As measured, PbTiO3 (tetragonal perovskite, P4mm) has a bulk modulus of 85.7 GPa (X-ray diffraction). At the PW91 level, cubic perovskite lead titanate shows a bulk elastic modulus of 179 GPa.

At the PET-MAD-S 1.6 (machine-learned potential) level, ordered Sn$_{0.125}$Si$_{0.875}$C [R3m, no. 160] shows a bulk elastic modulus of 196 GPa.

At the GGA-PBE level, InLi$_{7}$O$_{4}$ [C2/m, no. 12] shows a bulk elastic modulus of 40 GPa.

At the GGA-PBEsol level, InGaAsBi [R3m, no. 160] (lattice fixed to that of InGaAsSb) shows a bulk elastic modulus of 61 GPa.

In experiments on VSi2 (P6422), the bulk modulus is 167.2 GPa (single crystal, Hill average of measured single-crystal elastic constants). According to PET-OMat-S (machine-learned potential), C40 vanadium disilicide has a bulk elastic modulus of 172 GPa.

At the SevenNet-l3i5 (machine-learned potential) level, AuInAl [F$\bar{4}$3m, no. 216] shows a bulk elastic modulus of 83 GPa.

When CoSi (P213) is measured, the bulk modulus is 207 GPa. At the GGA-PBEsol level, B20 cobalt monosilicide shows a bulk elastic modulus of 241 GPa.

At the GGA-PBE level, half-Heusler HfNiSi shows a bulk elastic modulus of 150 GPa.